Calculated properties

At the DFT (LDA) level, 4H diamond (C) in P63/mmc shows a mean atomic volume of 5.6 Å³ per atom. Measurements on C (Fd-3m) find a volume of 5.67 Å³/atom (303 K, diffraction).

At the DFT-PBEsol level, Cd3SiO5 in P4/nmm shows a mean atomic volume of 13.0 Å³ per atom.

At the DFT-PBEsol level, hexagonal Ru<sub>2</sub>Au<sub>2</sub>CdGe in P-6m2, #187 (remark: doubtful) shows a DOS within ~0.2 eV of E<sub>F</sub> of 0.599 states/eV per atom.

At the DFT-PBEsol level, NiAg in R-3m (remark: without LO-TO splitting) shows a highest phonon wavenumber at q = 0 (without LO–TO splitting) of 250 cm-1.

According to DFT-r2SCAN, Ba2RuTaO6 in Fm-3m has a DOS within ~0.2 eV of E<sub>F</sub> of 0.337 states/eV per atom, a spin polarization ratio near the Fermi energy of -99.99 % and a largest local spin magnetic moment μ<sub>spin</sub> of 0.639 Bohr magnetons.

At the r2SCAN0 level, orthorhombic SnSiGe<sub>2</sub> in Pmm2, #25 (ε<sub>biax</sub> = -1% in the (010) plane) (remark: doubtful: the step to a band edge, which was taken from another method's bands, may not hold here) shows a computed bandgap of 1.16 eV.

At the DFT-PBEsol level, trigonal YScAlN<sub>3</sub> in P3m1, #156 (ε<sub>biax</sub> = +1.5% in the (0001) plane) shows a computed bandgap of 0.26 eV.

According to DFT-r2SCAN, monoclinic ScV<sub>4</sub>Cu<sub>3</sub>O<sub>12</sub> in C2/m, #12 has a largest local spin magnetic moment μ<sub>spin</sub> of 1.140 Bohr magnetons.

According to DFT (LDA), monoclinic TaMo<sub>5</sub> in P2/m, #10 (-1.5% [010] uniaxial strain) has a lattice parameter along the a axis of 2.728 angstrom, a unit cell dimension b of 4.350 angstrom, a cell length c of 7.704 angstrom, a mass density of 12.00 g/cm3, a mean nearest-neighbour (NN) spacing of 2.677 angstrom and a d<sub>min</sub>(Mo–first shell) of 2.670 angstrom.

At the WC level, trigonal SiGe in P3m1, #156 (-1% [1-100] uniaxial strain) shows a computed minimum direct band gap of 0.572 eV.

According to DFT-r2SCAN, trigonal PbSi<sub>2</sub>CGe<sub>2</sub> in P3m1, #156 (remark: doubtful: it includes the strain energy of another functional's geometry) has a formation enthalpy of 0.33 eV per atom.

At the GW (G₀W₀@PBE) level, trigonal HgTe in P3<sub>2</sub>21, #154 shows a computed bandgap of 1.07 eV. Measurements on HgTe (F-43m) find a band gap of 0.0 eV (300 K).

At the DFT-PBE level, tetragonal PdNiV in P4/nmm, #129 shows a DOS within ~0.2 eV of E<sub>F</sub> of 0.994 states/eV per atom, a spin polarization ratio near the Fermi energy of 29.52 % and a largest local spin magnetic moment μ<sub>spin</sub> of 0.742 Bohr magnetons.

At the DFT-PBE level, w-AlN (+1% biaxial (0001) strain at constant perpendicular cell length) shows an E(ε) − E(0) of 3.221 meV/atom and a half-trace of the in-plane stress tensor (compression negative) of 4.670 GPa.

At the PBE+U level, monoclinic Cu<sub>2</sub>InGaO<sub>4</sub> in P2/m, #10 shows a CBM effective mass of 0.41 m0.

At the DFT-PBEsol level, Cu2ScAlO4 in C2/m shows a CBM effective mass of 0.66 m0.

At the DFT-PBE level, spinel ZnIn<sub>2</sub>O<sub>4</sub> in Fd-3m, #227 (-1% [111] uniaxial strain) shows a CBM effective mass of 0.17 m0.

According to DFT-r2SCAN, Ti3PdSi4 in Pm (+2% biaxial strain in the (001) plane) has a DOS within ~0.2 eV of E<sub>F</sub> of 0.588 states/eV per atom, an E(ε) − E(0) of 6.577 meV/atom and a half-trace of the in-plane stress tensor (compression negative) of 3.807 GPa.

At the rev-vdW-DF2 level, tetragonal Al<sub>2</sub>Zn in I4/mcm, #140 (at 9 GPa) shows a DOS within ~0.2 eV of E<sub>F</sub> of 0.320 states/eV per atom.

According to MACE-MPA-0 (machine-learned potential), rhombohedral ScInN<sub>2</sub> in R-3m, #166 (ε<sub>biax</sub> = -1% in the (10-10) plane) (remark: without LO-TO splitting) has a highest phonon wavenumber at q = 0 (without LO–TO splitting) of 505 cm-1.

At the GLLB-SC level, tetragonal Zr<sub>2</sub>N<sub>2</sub>O in I4/mmm, #139 (at 4.5 GPa) shows a computed bandgap of 3.43 eV.

According to GFN1-xTB (tight binding), tetragonal Ga<sub>3</sub>P<sub>2</sub>As in I-4m2, #119 (lattice fixed to that of In<sub>3</sub>P<sub>2</sub>As) has an elastic tensor component C<sub>44</sub> of 28.29 GPa, a Poisson's ratio (Voigt–Reuss–Hill average) of 0.144, a v<sub>L</sub> (polycrystal) of 4.207 km s⁻¹, a transverse sound velocity v<sub>t</sub> of the polycrystalline aggregate of 2.714 km s⁻¹ and a θ<sub>D</sub> from elastic constants of 295.4 K.

According to DFT-PBE, rhombohedral Na<sub>2</sub>TaNbO<sub>6</sub> in R3, #146 (ε<sub>biax</sub> = -1% in the (0001) plane) has an E(ε) − E(0) of 1.991 meV/atom and a half-trace of the in-plane stress tensor (compression negative) of -2.482 GPa.

According to DFT-PBE, rocksalt MgO (ε<sub>biax</sub> = +1.5% in the (111) plane) has a mean atomic volume of 10.1 Å³ per atom. Experimentally, unstrained MgO (Fm-3m) has a volume of 9.33 Å³/atom (298 K, diffraction).

At the DFT-PBE level, tetragonal HfZrO<sub>4</sub> in P-4m2, #115 (ε<sub>biax</sub> = +1.5% in the (001) plane) shows a mean atomic volume of 11.6 Å³ per atom.

According to DFT-PBEsol, hexagonal CuH in P6<sub>3</sub>mc, #186 (ε<sub>biax</sub> = +1% in the (10-10) plane) has a mean atomic volume of 7.9 Å³ per atom. In experiments on unstrained CuH (P63mc), the volume is 8.36 Å³/atom (diffraction).

At the MACE-MPA-0 (machine-learned potential) level, HfMg2 in Fd-3m (remark: without LO-TO splitting) shows a highest phonon wavenumber at q = 0 (without LO–TO splitting) of 383 cm-1.

According to DFT (LDA), rhombohedral CdZnSe<sub>2</sub> in R3m, #160 has a mean atomic volume of 24.6 Å³ per atom.

At the revPBE level, NiCu in Cmmm (remark: doubtful: it includes the strain energy of another functional's geometry) shows a relative energy vs. the P4/mmm polymorph of -5.09 meV/atom.

According to PBE+D3, Sn3Ge3N8 in R3 has a mean atomic volume of 13.4 Å³ per atom.

According to non-SCC DFTB (tight binding), orthorhombic tridymite (SiO<sub>2</sub>) in C222<sub>1</sub>, #20 (+1% [010] uniaxial strain) has a mean atomic volume of 13.9 Å³ per atom. Experiment gives unstrained SiO2 (C2221) a volume of 15.08 Å³/atom (diffraction).

At the DFT-PBE level, trigonal PdAgCuBi in P3m1, #156 shows a DOS within ~0.2 eV of E<sub>F</sub> of 0.393 states/eV per atom.